Formula, Space group, Case, Method, Remark, Calculated band gap [eV], observed
PtZnSn8, "C222, No. 21", -, DFT-PBEsol, -, 0.0, -
W3NbS7Se, "P3m1, No. 156", -, DFT (r2SCAN), -, 0.0, -
InBN2, "Cm, No. 8", -, DFT (LDA), doubtful: the gap is so narrow that the bands may be crossed or inverted, 0.1, -
Ga2B2N3As, "P-6m2, No. 187", -, DFT (LDA), -, 0.6, -
tausonite (SrTiO3), -, -1% uniaxial deformation along [001], hybrid DFT (HSE06), -, 3.3, "unstrained SrTiO3 (Pm-3m): band gap 3.24 eV (powder, diffuse reflectance)"
Mg3ZnO4, C2/m, -2.4% biaxial strain in the (001) plane, vdW-DF-C09, -, 3.5, -
MgHgSe2, P-4m2, on the lattice of CdHgSe2, PBE0, -, 1.9, -
InAl2Sb3, "P3m1, No. 156", +0.5% uniaxial deformation along [1-100], GW (G0W0@PBE), -, 0.9, -